Simulation summary

With SevenNet-0 (machine-learned potential), we obtain for Bi2TaSbO8 in No. 8 a lowest zone-centre optic mode frequency (negative when imaginary) of 35.22 cm^-1.
With GFN1-xTB (tight binding), we obtain for MoWS4 in No. 187 (-0.8% (0001) biaxial strain) (remark: doubtful: it relaxed to a cell whose proportions differ from the given one's by over 8%) a hole conductivity effective mass (directional harmonic mean) of 0.765 m₀, an E_strain of 1.474 meV/atom and an average in-plane stress (tensile positive) of -1.747 GPa.
Calculations on B20 nickel monosilicide (+3.6% [111] uniaxial strain, lateral dimensions fixed) with DFT (PBE) yield a calculated bandgap energy of 0.00 eV. As measured, unstrained NiSi (Pnma) has a band gap of 0 eV (metallic, no gap).
With MACE-MPA-0+D3(BJ) (machine-learned potential), we obtain for PbZnSSe in No. 156 (+1.5% uniaxial strain parallel to [1-100]) a V/N of 25.4 Å3/atom.
Calculations on zirconium silicate (ZrSiO4) in No. 216 with DFT-LDA yield a V/N of 22.8 Å3/atom. Measurements on ZrSiO4 (I41/amd) find a volume of 10.91 Å³/atom (diffraction).
With DFT (PBE), we obtain for BiCu2InO4 in P2/m a θD from elastic constants of 271.3 K.
With DFT-LDA, we obtain for Cd2SSe in No. 156 (with the lattice vectors of Hg2SSe) a calculated min. direct gap of 0.692 eV.
With DFT (r2SCAN), we obtain for HfTa2MoC4 in R3m (+1.5% uniaxial strain along [1-100]) a V/N of 11.3 Å3/atom.
Calculations on BaZrAl8 in No. 12 with MACE-MPA-0 (machine-learned potential) yield a bulk modulus K of 64 GPa.
Calculations on cotunnite-type barium fluoride with DFT (r2SCAN) yield a static dielectric constant ε0 of 10.6. When BaF2 (fluorite, Fm-3m) is measured, the static permittivity is 7.33.
With hybrid DFT (HSE06), we obtain for zinc-blende gallium phosphide in No. 216 a calculated min. direct gap of 2.693 eV. Experimentally, GaP (F-43m) has a smallest direct gap of 2.9 eV (extrapolated to 0 K, photoconductivity).
Calculations on VSnPtSe6 in No. 156 with DFT-LDA (remark: doubtful: it includes the strain energy of another functional's geometry) yield an enthalpy of formation of -0.40 eV per atom.